## L10 FePt (space group P4/mmm)
AM05 results
remark: not the ground state
DOS within ~0.4 eV of E_F: 1.201 states/eV per atom
largest single-site spin moment (m_max): 2.790 μ_B
observed: ordered moment = 2.8 μB (for Fe, by neutron diffraction, on a bulk sample)

## L21 AlCo2Mn
PBEsol+SOC results
remark: doubtful: the average over energy may be far from the value at the Fermi level itself, and can even change the other way
DOS within ~0.4 eV of E_F: 0.766 states/eV per atom

## CaCu2O3 (space group Pmmn)
LAK results
DOS within ~0.4 eV of E_F: 0.278 states/eV per atom

## Al6CoCuPt4 (space group I4/mmm), -1% equibiaxial strain in (001)
PBEsol results
DOS within ~0.4 eV of E_F: 0.358 states/eV per atom
energy difference ΔE with respect to the unstrained lattice: 1.108 meV per atom
mean biaxial stress (tension positive): -1.264 GPa

## ordered Hf0.75Zr0.25Se0.75Te1.25 (space group P3m1), P = 2 GPa
vdW-DF-cx results
DOS within ~0.4 eV of E_F: 0.255 states/eV per atom

## ordered Ta0.5Nb0.5B2 (space group P6/mmm)
HSE06 results
remark: doubtful
DOS within ~0.4 eV of E_F: 0.271 states/eV per atom

## ordered Zr0.75Hf0.25Se0.5Te1.5 (space group P2/m), -1.2% equibiaxial strain in (010)
r2SCAN+rVV10 results
DOS within ~0.4 eV of E_F: 0.214 states/eV per atom
energy difference ΔE with respect to the unstrained lattice: 1.889 meV per atom
mean biaxial stress (tension positive): -0.795 GPa

## Fe9Hf2Sc (space group R-3m)
vdW-DF2 results
DOS within ~0.4 eV of E_F: 1.156 states/eV per atom
electron spin polarization in an energy window around E_F: -12.40 %
largest single-site spin moment (m_max): 1.636 μ_B